- B1 NaF: HSE highest vibrational frequency at Γ including longitudinal-transverse optical splitting 410 cm^-1, νLO(Γ) 410 cm^-1; vs lab value: zone-centre LO phonon = 422 cm⁻¹ (single crystal)
- LiH (space group Fm-3m): BLYP ε∞ 3.92; vs lab value: electronic permittivity = 3.6 (NaCl type, infrared reflectivity oscillator fit)
- paramelaconite (Cu4O3): r2SCAN0 E_form -0.8 eV per atom
- cubic ZnLiP (space group F-43m): r²SCAN E_form -0.7 eV per atom
- orthorhombic CuLa3O2S3 (space group Pnma): optB88-vdW calculated smallest valence-to-conduction band separation at the same k-point 1.05 eV
- orthorhombic Sn2BaS5 (space group Pccn): B3LYP calculated smallest valence-to-conduction band separation at the same k-point 2.85 eV
- forsterite (Mg2SiO4) (space group Pnma): BLYP elastic stiffness constant C33 294 GPa, elastic stiffness constant C44 69.9 GPa, elastic stiffness constant C66 51.6 GPa
- monoclinic BaKB5O9 (space group P2_1/c), r²SCAN-relaxed geometry: G₀W₀@r2SCAN calculated smallest valence-to-conduction band separation at the same k-point 8.24 eV
- chalcopyrite CdGeAs2 (space group I-42d): r²SCAN calculated E_gap 0.1 eV; vs lab value: band gap = 0.53 eV (0 K)
- orthorhombic Er2Ba3P4S16 (space group Pbcn): SCAN volume 25 Å³/atom; vs lab value: volume = 24.56 Å³/atom (293 K, diffraction)
- monoclinic AuTeI (space group P2_1/c): vdW-DF-cx E_form -0.1 eV per atom
- cubic NbC: r2SCAN-L (remark: the same as without the splitting, since it is a metal in r²SCAN-L) highest vibrational frequency at Γ including longitudinal-transverse optical splitting 506 cm^-1
- tetragonal TiAg2Cs2S4 (space group P4_2/mcm): HSEsol volume 27 Å³/atom; vs lab value: volume = 27.35 Å³/atom (153 K, diffraction)
- α-FeP4: RPBE volume 15 Å³/atom; vs lab value: FeP4 (C2221): volume = 14.13 Å³/atom (diffraction)
- orthorhombic Tl3PS4 (space group Pnma): revPBE+D3 (remark: D3 may have made this false) length of lattice vector a 9.316 Å, length of lattice vector b 11.687 Å, length of lattice vector c 9.630 Å; vs lab value: a = 8.733, b = 10.849, c = 8.959 Å (diffraction, on the paper's own axes)
- Tm2CdS4 (space group Fd-3m): B3LYP E_form -2.0 eV per atom
- monoclinic CrS: RPBE volume 16 Å³/atom; vs lab value: CrS (P63/mmc): volume = 14.81 Å³/atom (diffraction)
- monoclinic AuRbI3 (space group C2/m): r²SCAN E_form -0.8 eV per atom
- orthorhombic In2Eu3P4 (space group Pnnm): optB86b-vdW spin magnetic moment of Eu 6.72 Bohr magnetons
- calcite-type NiCO3: HSE06+D3 (remark: D3 may have made this false) volume 9 Å³/atom; vs lab value: volume = 9.05 Å³/atom (diffraction)
- monoclinic Nb2K3AsSe11 (space group Cc): revTPSS volume 29 Å³/atom; vs lab value: volume = 27.76 Å³/atom (diffraction)
- zircon VDyO4: HSE rigidity modulus μ of the isotropic aggregate 54.7 GPa, polycrystalline elastic modulus E 145 GPa, isotropic Poisson's ratio 0.328, elastic stiffness constant C11 252 GPa, elastic stiffness constant C12 47.3 GPa, elastic stiffness constant C13 89.3 GPa; vs lab value: C11 = 242 GPa, C12 = 50 GPa
- rhombohedral RbClO3 (space group R3m): r2SCAN0 volume 17 Å³/atom; vs lab value: volume = 17.51 Å³/atom (diffraction)
- enargite-type Cu3PS4: r2SCAN-L length of lattice vector a 7.248 Å, length of lattice vector b 6.315 Å, length of lattice vector c 6.063 Å; vs lab value: a = 7.289, b = 6.334, c = 6.083 Å (single crystal, 296 K, single-crystal XRD, on the paper's own axes)
- cubic Cr2HgSe4 (space group Fd-3m): PBE0 calculated smallest valence-to-conduction band separation at the same k-point 1.27 eV; vs lab value: band gap = 0.3 eV (20 K, ARPES)
- triclinic BaPdI4O12 (space group P1): HSE volume 17 Å³/atom; vs lab value: volume = 16.60 Å³/atom (293 K, diffraction)
- Fe3Al2Si4 (space group Cmcm): r²SCAN net magnetic moment μ 0.0 μB per atom
- AlB2-type VB2 (space group P6/mmm): GGA-PBEsol length of lattice vector c 2.988 Å; vs lab value: a = 3, c = 3.05 Å (AlB2 type, approximate)
- monoclinic Pt3Ta (space group P2_1/m): GGA-PBE E_form -0.7 eV per atom
- cerussite (PbCO3) (space group Pnma): B3LYP E_form -1.5 eV per atom; vs lab value: formation enthalpy = -699.2 kJ/mol (cerussite, 298.15 K)
- hexagonal Hg3AsS4Cl (space group P6_3mc): GGA-PBEsol calculated E_gap 1.4 eV; vs lab value: optical gap = 2.41 eV (taken as an indirect gap, at room temperature, from a Tauc plot of absorption, on a single crystal)
- B2 RuZr: PBE+D3 length of lattice vector a 3.236 Å; vs lab value: a = 3.25 Å (CsCl type)